DFT results

PBEsol, harmonic gives BaPb3Cl8 (No. 221) a lowest Γ-point optical phonon frequency (PBEsol, negative if imaginary) of 31 cm^-1, a PBEsol maximum zone-center phonon frequency without the nonanalytic term of 204 cm^-1, a lowest phonon frequency at cell-doubling q-points (PBEsol, negative if imaginary) of 27 cm^-1, a largest imaginary phonon frequency from PBEsol (shown as negative, 0 if none) of 0 cm^-1, an ω_max (PBEsol phonons) of 207 cm^-1 and a PBEsol mean phonon frequency ⟨ω⟩ of 111 cm^-1.
r2SCAN+rVV10 predicts that BeInPO4 (No. 33) has a total magnetic moment per atom of 0.00 μB/atom.
r2SCAN+rVV10 gives YScBrCl2 (C2/m) a mean atomic volume of 26.9 Å^3/atom.
HSE06 predicts that SrIF (P63/mmc) has a theoretical bandgap of 4.77 eV.
Boltzmann equation in PET-MAD (on a structure that the potential relaxed and DFT didn't) predicts that half-Heusler ZrPtSn (temperature: 300) has a cutoff MFP giving half of the total lattice thermal conductivity at room temperature by the BTE with a machine-learned force field of 50.5 nm.
r2SCAN+rVV10 predicts that KYO2 (No. 194) has a mean atomic volume of 15.8 Å^3/atom.
r2SCAN gives TlPb3SeS3 (No. 221) a heat of formation of -0.55 eV per atom.
r2SCAN predicts that YPd2Be3 (No. 65) has a mean atomic volume of 13.6 Å^3/atom.
HSE06 predicts that lead bismuth oxyiodide (No. 63) has a theoretical bandgap of 2.89 eV. Measurements on PbBiO2I (alloy, I4/mmm) find a band gap of 2.34 eV (optical absorption).
the learned potential PET-MAD, at its own relaxed structure and not DFT's predicts that Hg4CdSe (No. 129) has a volume V after geometry optimisation with a machine-learned force field of 26.62 Å^3/atom, a MLIP formation energy (MLIP-relaxed structures) of -0.195 eV per atom and a formation energy with respect to competing phases, with relaxations and energies from the same ML interatomic potential of 60 meV/atom.
r2SCAN+rVV10 gives Ti6C3O4 (No. 12) (wavelength: 633, thickness: 10) a chroma C* of 16, a planar-surface αs of 50 %, a visible light transmission (VLT) at 10 nm film thickness of 50 %, a hyperbolic window width ΔE of 0.14 eV and a reflectance difference between polarizations at 633 nm of 18 points.
r2SCAN gives LiCo2Ge (No. 225) a mean atomic volume of 10.6 Å^3/atom. In experiments on LiCo2Ge (Fm-3m), the volume is 11.41 Å³/atom (diffraction).
r2SCAN+rVV10 gives Mg2Cu (No. 70) a total magnetic moment per atom of 0.00 μB/atom.
Boltzmann equation in PET-MAD, on a structure that the potential relaxed and DFT didn't predicts that Cs2GeAs2 (No. 72) (temperature: 300) has an off-diagonal fraction κOD/κL at room temperature (phonon Boltzmann transport, MLFF) of 10 %, a τ_4ph⁻¹/τ_tot⁻¹ for heat-carrying phonons at room temperature (machine-learned potential, Boltzmann equation) of 9 % and a cutoff MFP giving half of the total lattice thermal conductivity at room temperature by the BTE with a machine-learned force field of 5.5 nm.
r2SCAN+rVV10 predicts that Pb2TeSe (No. 166) has a mean atomic volume of 31.4 Å^3/atom.
LDA predicts that NaBi2H2I (P-3m1) has a mean atomic volume of 26.2 Å^3/atom.
r2SCAN+rVV10 gives ThP2S6 (P42/m) a heat of formation of -0.99 eV per atom.
r2SCAN predicts that LaAlH6 (No. 166) has a ρ of 3.68 g/cm3 and an energy relative to the most stable decomposition products of -52 meV/atom.
r2SCAN+rVV10 gives CsCu3S2 (P-3m1) a hole effective mass in the heaviest direction of 2.24 m_0, a splitting between the top two valence bands at the VBM of 0.00 eV, a minimum interband spacing to the next-higher band over near-edge electron states of 1.67 eV and a minimum energy spacing between the highest and second-highest valence bands near the band edge of 0.00 eV.
HSE06 predicts that SrPbSnI6 (No. 160) has a theoretical bandgap of 3.02 eV.
HSE06 gives CsHgCl3 (No. 123) a theoretical bandgap of 2.91 eV.
r2SCAN predicts that AgCa2YS4 (No. 65) has a total magnetic moment per atom of 0.00 μB/atom.
r2SCAN predicts that NaBiCr2O8 (No. 119) has a mean atomic volume of 13.8 Å^3/atom.
anisotropic Eliashberg theory in PBEsol gives Sc2ZrC2 (R-3m) a superconducting transition temperature from anisotropic Eliashberg theory of 0.0 K.